Computed values

According to r2SCAN+D3(BJ), Al2NP [P3m1] has a density of states within about 0.4 eV of the Fermi level of 0.136 states/eV per atom.

According to PBE, Ir2Pd [I4/mmm] (-4.5% uniaxial strain along [001], other dimensions held) has a lowest optical phonon at the zone centre (negative if imaginary) of 145.3 cm⁻¹.

At the PW91 level, hexagonal AlBN2 [#187] shows a calculated smallest direct gap of 2.377 eV.

At the r2SCAN0 level, trigonal magnesium arsenide [#164] (on the lattice of Mg3Sb2) shows a calculated band gap of 1.66 eV. In experiments on unstrained Mg3As2 (cubic, Ia-3), the band gap is 2.6 eV.

According to SevenNet-0 (machine-learned potential), β-quartz germanium dioxide has an energy of formation of -1.61 eV/atom. In experiments on GeO2 (phase not stated), the formation enthalpy is -138.7 kcal/mol (crystalline).

At the r2SCAN level, tetragonal Ta5NbSb2 [#115] (+1% biaxial strain in the (001) plane) shows a density of states within about 0.2 eV of the Fermi level of 0.350 states/eV per atom, an energy relative to the unstrained cell of 4.739 meV/atom and a mean in-plane stress, positive in tension of 4.111 GPa.

According to rVV10, B1 vanadium carbide has an elastic constant C44 of 182.0 GPa, a Poisson's ratio (Hill average) of 0.221, a longitudinal speed of sound in a polycrystal of 9.948 km/s, a transverse speed of sound in a polycrystal of 5.952 km/s and an elastic Debye temperature of 936.8 K. As measured, VC (Fm-3m) has a Poisson's ratio of 0.22 (298 K).

At the PET-OMat-S (machine-learned potential) level, rhombohedral Ti2CSi [#166] shows an elastic constant C44 of 71.05 GPa, a Poisson's ratio (Hill average) of 0.279, a longitudinal speed of sound in a polycrystal of 7.879 km/s, a transverse speed of sound in a polycrystal of 4.362 km/s and an elastic Debye temperature of 613.7 K.

At the PBE level, orthorhombic Cs2AuInCl6 [#31] (at 2 GPa) shows a volume of 29.2 Å³/atom.

At the PBE+D3(BJ) level, monoclinic Hf3ZrS7Se [#8] (+2.4% uniaxial strain along [010], other dimensions held) shows a mean distance to the nearest neighbour of 2.548 Å, a shortest distance from Zr to its first shell of neighbours of 2.545 Å and a longest distance from Zr to its first shell of neighbours of 2.696 Å.

At the LAK level, ZrSiC2 [R3m] (at 2.5 GPa) shows a calculated smallest direct gap of 1.195 eV.

According to PBEsol, NbFeSb [F-43m] has an energy of formation of -0.33 eV/atom.

At the PBE level, trigonal Pb2Hg4S3Te3 [#156] (remark: doubtful: it includes the strain energy of another functional's geometry) shows an energy of formation of -0.24 eV/atom.

According to SevenNet-0 (machine-learned potential), rhodochrosite (manganese carbonate) has a volume of 10.8 Å³/atom. When it is measured, the volume is 10.29 Å³/atom (295 K, diffraction).

At the optB88-vdW level, trigonal MgZn3Te4 [#156] shows a mean electron mass of 0.09 m_e.

At the SevenNet-l3i5 (machine-learned potential) level, orthorhombic TaNb3As2Sb2 [#25] shows a bulk modulus of 154 GPa.

At the PBEsol level, rhombohedral YSc2InN4 [#166] (-2.4% uniaxial strain along [0001]) shows a lowest optical phonon at the zone centre (negative if imaginary) of 102.8 cm⁻¹, a mean electronic relative permittivity of 10.12 and a long-wavelength refractive index (mean over directions) of 3.182.

According to PBE+D2, monoclinic SiGe [#6] (remark: doubtful: it includes the strain energy of another functional's geometry) has an energy of formation of 0.03 eV/atom.

At the GFN1-xTB (tight binding) level, rhombohedral bismuth telluride [#166] (-2.25% biaxial strain in the (0001) plane) shows an energy relative to the unstrained cell of 4.180 meV/atom and a mean in-plane stress, positive in tension of -0.996 GPa.

According to PBEsol, tetragonal Pb2ZrSnO6 [#123] (on the lattice of Pb2TiSnO6) has a mean distance to the nearest neighbour of 2.155 Å and a mean distance from the Zr site to its 6 nearest neighbours of 2.009 Å.

At the PBE level, MgCdZn2S4 [P3m1] shows a volume of 22.3 Å³/atom.

According to MACE-MPA-0 (machine-learned potential), In2Ga2AlP5 [R3m] (at 0.5 GPa) has a volume of 23.0 Å³/atom.

According to PBEsol, a two-dimensional crystal of magnesium iodide (+1.6% uniaxial strain in its plane, at right angles to a shortest lattice vector) has a lowest optical phonon at the zone centre (negative if imaginary) of 61.54 cm⁻¹.

At the HSE06 level, trigonal Lu2InGaO6 [#164] shows a calculated smallest direct gap of 2.919 eV.

According to PET-OMAD-S (machine-learned potential), trigonal CdMgTe2 [#156] has a bulk modulus of 37 GPa.

According to PET-OMat-S (machine-learned potential), monoclinic GeSiCSn [#6] (-1% biaxial strain in the (010) plane) has a volume of 18.6 Å³/atom.

At the PBE+D3(BJ) level, rhombohedral InBi3Te3 [#160] (+3% biaxial strain in the (0001) plane) (remark: doubtful: the average over energy may be far from the value at the Fermi level itself, and can even change the other way) shows a density of states within about 0.2 eV of the Fermi level of 0.514 states/eV per atom.

According to WC, hexagonal Ga2SeS [#186] (+1.5% biaxial strain in the (0001) plane) has a calculated band gap of 0.77 eV.

According to PBEsol, MoNb2CN2 [P3m1] has a volume of 10.5 Å³/atom.

At the PBEsol level, monoclinic K2TaNbO6 [#6] (-3% biaxial strain in the (001) plane) shows a longest distance from K to its first shell of neighbours of 2.984 Å and a strain normal to the (001) plane of 4.098 %.

At the HSE03 level, rhombohedral Sc2InGaO6 [#146] (+1.5% uniaxial strain along [1-100]) shows a calculated smallest direct gap of 4.651 eV.

According to r2SCAN+SOC, L12 HfRh3 (-3.6% biaxial strain in the (001) plane) has a density of states within about 0.2 eV of the Fermi level of 0.835 states/eV per atom, a mean Fermi velocity of 4.552 10⁵ m/s, an energy relative to the unstrained cell of 48.44 meV/atom and a mean in-plane stress, positive in tension of -15.01 GPa.